DFT results

Task: estimate the PBEsol result for ordered KZn0.5Hg0.5Br3 (#123) (P = 4.5 GPa).
Answer: volume per atom 27 Å³/atom

Q: What does PBEsol give for Sn2BiTaO6 (#148)?
A: The volume per atom is 14 Å³/atom.

Q: What does PBE give for ordered Ba0.5Ca0.5Al3.5Ga0.5 (#3) ((010) biaxial strain, ε = -1%)?
A: The a-axis lattice constant is 6.262 Å, the lattice constant b is 6.406 Å, the lattice constant c is 6.365 Å, the theoretical density is 3.246 g/cm^3, the mean NN distance is 2.786 Å and the minimum distance from Ca to its nearest neighbors is 3.368 Å.

Q: What does PBE give for L10 PdZn (P4/mmm)?
A: The elastic modulus C13 is 125.9 GPa, the elastic modulus C33 is 160.9 GPa, the elastic modulus C44 is 76.24 GPa, the direction-averaged Drude plasma frequency is 7.066 eV, the unscreened plasma energy in the basal plane is 6.046 eV and the Drude plasma energy ħω_p along the c axis is 8.756 eV.

Task: estimate the PBEsol result for face-centered cubic titanium.
Answer: bulk modulus 114 GPa
Experimentally, Ti (P63/mmc) has a bulk modulus of 105.1 GPa (300 K).

Task: estimate the PBE result for HfNbO4 (P-4m2) (remark: doubtful: it includes the strain energy of another functional's geometry).
Answer: formation enthalpy -2.8 eV atom⁻¹

Task: estimate the PBEsol result for 2H-silicon carbide (#186) (+2.4% axial strain along [1-100] at fixed cross-section).
Answer: softest optical mode frequency at q = 0 (negative if unstable) 252.0 cm⁻¹ and direction-averaged optical dielectric constant 7.222
In the lab, unstrained SiC (2H, P63mc) shows an electronic permittivity of 6.51 (in the basal plane).

Task: estimate the rev-vdW-DF2 result for HgSeWO6 (#113).
Answer: theoretical density 7.462 g/cm^3, mean NN distance 1.841 Å, a-axis lattice constant 5.226 Å, lattice constant c 9.117 Å and mean Se-site bond distance (CN = 4) 1.924 Å

Task: estimate the vdW-DF2 result for BaAlGa (#187).
Answer: bulk modulus 31 GPa

Task: estimate the AM05 result for lanthanum copper oxyselenide (#129).
Answer: volume per atom 18 Å³/atom
When it is measured, the volume is 18.19 Å³/atom (diffraction).

Q: What does PBE give for AgBiF4 (#65)?
A: The calculated minimum direct band gap is 1.536 eV.

Task: estimate the PBE result for SrNbO3 (#62).
Answer: a-axis lattice constant 5.732 Å, lattice constant b 8.113 Å, lattice constant c 5.735 Å, theoretical density 5.692 g/cm^3, mean NN distance 2.166 Å and minimum distance from Sr to its nearest neighbors 2.682 Å
Measurements on it find a = 5.689, b = 8.068, c = 5.694 Å (diffraction, on the paper's own axes).